DFT results

| Compound | Space group | System | Functional | Remark | Result | experimental value |
|---|---|---|---|---|---|---|
| InPd2Pt2 | #71 | - | PET-OMat-S (machine-learned potential) | - | mean atomic volume 16.4 Å^3/atom | - |
| Sr2N2H | #15 | - | r²SCAN | - | lattice parameter along the a axis 13.42 Å; lattice parameter b 4.250 Å; c-axis lattice parameter 6.593 Å; ρ 3.768 g/cm³; nearest-neighbor distance averaged over all atoms 2.001 Å; interaxial angle β in the conventional cell 106.7 ° | - |
| ε-InSe | #187 | +1.5% uniaxial strain along [11-20], other dimensions held | MACE-MPA-0+D3(BJ) (machine-learned potential) | - | E(ε) − E(0) 1.352 meV/atom; axial stress under uniaxial loading (tensile positive) 0.937 GPa | - |
| NbS | #187 | +2% biaxial strain in the (10-10) plane | r²SCAN | without LO-TO splitting | highest phonon wavenumber at q = 0 (without LO–TO splitting) 342 cm-1 | - |
| NbBiSr2O6 | #12 | - | r²SCAN | - | calculated Eg^dir 2.379 eV | - |
| ZrLi2GeN2O2 | #25 | - | TASK | - | calculated bandgap energy 1.88 eV | - |
| Mg2Sc6O | Fm-3m | - | HSE | - | B0 65 GPa | - |
| SnRh | #194 | - | r²SCAN | - | mean atomic volume 19.0 Å^3/atom | SnRh (P213): volume 16.90 Å³/atom (diffraction) |
| S | #154 | +0.75% uniaxial strain along [0001] | r2SCAN+D3(BJ) | without LO-TO splitting | highest phonon wavenumber at q = 0 (without LO–TO splitting) 505 cm-1 | unstrained S (orthorhombic S8, Fddd): highest zone-centre phonon 470 cm⁻¹ (powder, Raman) |
| SiTe | #36 | -1% biaxial strain in the (010) plane | MN12-SX | - | calculated bandgap energy 1.11 eV | unstrained SiTe (amorphous): optical gap 1.24 eV (mobility edge to mobility edge transition, pump-probe reflectivity) |
| Zn4CdMgTe6 | #156 | - | GGA-PBEsol | - | C13 28.46 GPa; C33 83.67 GPa; C44 15.80 GPa; Poisson's ratio (Voigt–Reuss–Hill average) 0.318; polycrystalline longitudinal sound velocity 3.613 km/s; transverse wave speed cT in a polycrystalline solid 1.868 km/s | - |
| GaAs | #194 | on the lattice of AlAs | LDA | - | density of states within about 0.2 eV of the Fermi energy 0.406 states/eV per atom; Fermi velocity averaged over the Fermi surface 8.226 10⁵ m/s | - |